Simulation summary

Calculations on Hf2NbGe2 [P4/mbm] with r2SCAN yield a Ge 4p electron count per atom (filled states) of 3.0 and a centre of gravity of the occupied Ge 4p states with respect to the Fermi energy of -3.45 eV.

Calculations on Ti7TaC8 [Fm-3m] with r2SCAN yield a Ta-site Vzz of 0.00 ×10²¹ V/m².

Calculations on PbCd2Cl6 [P-31m] with r2SCAN+rVV10 yield an incompressibility of 40 GPa.

With r2SCAN+U shifted to the HSE06 gap, we obtain for ZnFe2O4 [P3m1] a long-wavelength index of refraction of 2.16, an ion-clamped dielectric constant of 4.65, an index of refraction n for 589 nm light of 2.26, a long-wavelength Δn of 0.005, an optical birefringence at 589 nm of 0.004 and an E_onset (direct absorption, α = 1/μm) of 3.15 eV. In the lab, ZnFe2O4 (franklinite, Fd-3m) shows a refractive index of 2.36 (at 671 nm, approximate, Li light, natural mineral).

Calculations on Cs2NaCaF6 [Fm-3m] with r2SCAN yield a Ca–F nearest-neighbor distance of 2.24 Å, a Na–F nearest-neighbor distance of 2.28 Å and a Cs–F nearest-neighbor distance of 3.19 Å.

With r2SCAN+rVV10, we obtain for vacancy-ordered double perovskite Cs2TeI6 an energy above the convex hull of 0.0 meV/atom, a cohesive energy (E_coh) of 2.37 eV/atom, a density ρ of 4.81 g/cc and a formation energy with SOC of -0.941 eV/atom. Experimentally, Cs2TeI6 (Fm-3m) has a density of 4.7 g/cm³ (cubic).

With r2SCAN+rVV10 shifted to the HSE06 gap, we obtain for RbSH [R3m] an ordinary-ray index of refraction at a wavelength of 589 nm of 1.73 and a c-axis refractive index at 589 nm of 1.72.

With r2SCAN, we obtain for Gd2Ni2Cu [Immm] a Bader volume averaged over Gd sites of 18.3 Å³, a Bader volume averaged over Ni sites of 17.8 Å³ and a Bader volume averaged over Cu sites of 17.7 Å³.

With r2SCAN, we obtain for TiTa6Rh [Amm2] an absorptive part of the interband relative permittivity at 3 eV of 16 and an absorptive part of the interband relative permittivity at 5 eV of 13.

Calculations on TaNb2MoCo2 [Fmm2] with r2SCAN yield a mean Bader charge on tantalum atoms of 0.77 e, a mean Bader charge on niobium atoms of 0.75 e, a mean Bader charge on molybdenum atoms of -0.05 e and a mean Bader charge on cobalt atoms of -1.11 e.

Calculations on Pd5Te7 [C2/m] with HSE06 yield a calculated bandgap energy of 0.00 eV.

With r2SCAN+U, we obtain for Cu6CoO8 [Fm-3m] a net spin moment of 0.00 μ_B/atom.

With r2SCAN, we obtain for Tl2RhF5 [C2/c] a mean Bader charge on thallium atoms of 0.88 e, a mean Bader charge on rhodium atoms of 1.67 e and a mean Bader charge on fluorine atoms of -0.69 e.

With r2SCAN+rVV10, we obtain for KNa2BiCl6 [R3] a volume of 28.0 Å³ per atom.

With r2SCAN, we obtain for SrDy2CuO5 [Pnma] a ΔHf of -3.01 eV/atom.

With r2SCAN+rVV10, we obtain for C3H2K2O5 [P21/c] a ΔHf of -1.34 eV/atom.

Calculations on Sn2Se3S [P-1] with r2SCAN+rVV10 yield a density-of-states mass md* for holes of 5.4 mₑ, an effective DOS Nv (T = 300 K) of 3.1e+20 cm⁻³ and an energy separation between the two highest valence bands of 0.01 eV.

With r2SCAN+U, we obtain for Ca2MnPuO6 [R-3] a Mn quadrupolar coupling magnitude of 0.829 MHz, a highest zero-field quadrupole resonance frequency of the Mn nuclei of 0.249 MHz, an O-site Vzz of 5.59 ×10²¹ V/m², an asymmetry parameter of the electric field gradient at O of 0.42, an O quadrupolar coupling magnitude of 3.46 MHz and a highest zero-field quadrupole resonance frequency of the O nuclei of 1.00 MHz.

With r2SCAN, we obtain for A-type Am2O3 an energy above the convex hull of 26 meV/atom, a cohesive energy (E_coh) of 5.81 eV/atom, a density ρ of 12.01 g/cc and a formation energy with SOC of -3.258 eV/atom. As measured, it has a density of 11.77 g/cm³ (hexagonal, 298 K). As measured, AmO1.5 (alloy, hexagonal, P-3m1) has a formation enthalpy of -845 kJ/mol (298 K, solution microcalorimetry).

With r2SCAN, we obtain for Pd2AuAl2 [Cmc21] a Bader volume averaged over Pd sites of 20.1 Å³, a Bader volume averaged over Au sites of 22.8 Å³ and a Bader volume averaged over Al sites of 6.8 Å³.

Calculations on Ni2Pt3 [R-3m] with r2SCAN yield a DOS at the Fermi level (SOC included) of 0.51 per eV per atom and a cohesive energy with SOC of 5.03 eV/atom.

Calculations on C15 YAl2 with r2SCAN yield a volume of 20.2 Å³ per atom.

With r2SCAN, we obtain for the 121Sb Mössbauer spectrum of In8Sb [I4/mmm] a Sb isomer shift relative to InSb of -2.93 mm/s, a nuclear quadrupole coupling constant of antimony of -2.48 mm/s, a Sb-site Vzz of 5.66 ×10²¹ V/m² and an asymmetry parameter of the electric field gradient at Sb of 0.00.

Calculations on ScMgNiPt [F-43m] with r2SCAN yield an absorptive part of the interband relative permittivity at 0.5 eV of 93, an absorptive part of the interband relative permittivity at 0.75 eV of 24, an absorptive part of the interband relative permittivity at 1 eV of 16, an absorptive part of the interband relative permittivity at 1.25 eV of 9.3, an absorptive part of the interband relative permittivity at 1.5 eV of 7.2 and an absorptive part of the interband relative permittivity at 2 eV of 8.1.

With r2SCAN+rVV10 shifted to the HSE06 gap, we obtain for hexagonal perovskite CsCdCl3 a long-wavelength index of refraction of 1.78, an ion-clamped dielectric constant of 3.15, an index of refraction n for 589 nm light of 1.81, a long-wavelength Δn of 0.005, an optical birefringence at 589 nm of 0.005 and an Abbe no. of 35. Measurements on it find a refractive index of 1.737 (at 589 nm, in the basal plane, grain immersion in white light).

Calculations on Ca3Cu3Al8 [C2/m] with r2SCAN yield a product of resistivity and electron mean free path along the least favourable axis of 25.9 ×10⁻¹⁶ Ω m².

With r2SCAN, we obtain for Tl4Cu3F10 [I4/mmm] a ΔHf of -1.89 eV/atom.

With r2SCAN, we obtain for CaCoGa5 [P4/mmm] a real part ε1 of the complex permittivity for 633 nm light of 3.8 and an imaginary part of the relative permittivity at 633 nm of 29.

With r2SCAN, we obtain for MnRh5Al4 [P4/mmm] a manganese site moment of 3.99 μB.

With r2SCAN, we obtain for Pd4Pt5Zn2 [C2/m] a Pd 4d electron count per atom (filled states) of 9.3, a centre of gravity of the occupied Pd 4d states with respect to the Fermi energy of -2.81 eV, a Pt 5d electron count per atom (filled states) of 9.0, a centre of gravity of the occupied Pt 5d states with respect to the Fermi energy of -3.12 eV, a Zn 3d electron count per atom (filled states) of 10 and a centre of gravity of the occupied Zn 3d states with respect to the Fermi energy of -7.18 eV.

Calculations on Sr3Cu3Zn2 [Cmcm] with r2SCAN yield a plasma frequency ωp of 3.20 eV, a vF,rms of 4.11 ×10⁵ m/s, a ρλ of 22.3 ×10⁻¹⁶ Ω m², a smallest intraband plasma frequency of 2.29 eV, a largest principal plasma frequency of 3.67 eV and a ρ0λ along the best axis of 17.3 ×10⁻¹⁶ Ω m².

With r2SCAN, we obtain for Sc5NbZn4 [P4/mmm] a L* (CIELAB colour) of 75, an a* value of -1, a b* (CIELAB color) of 0.00 and a C* of 1.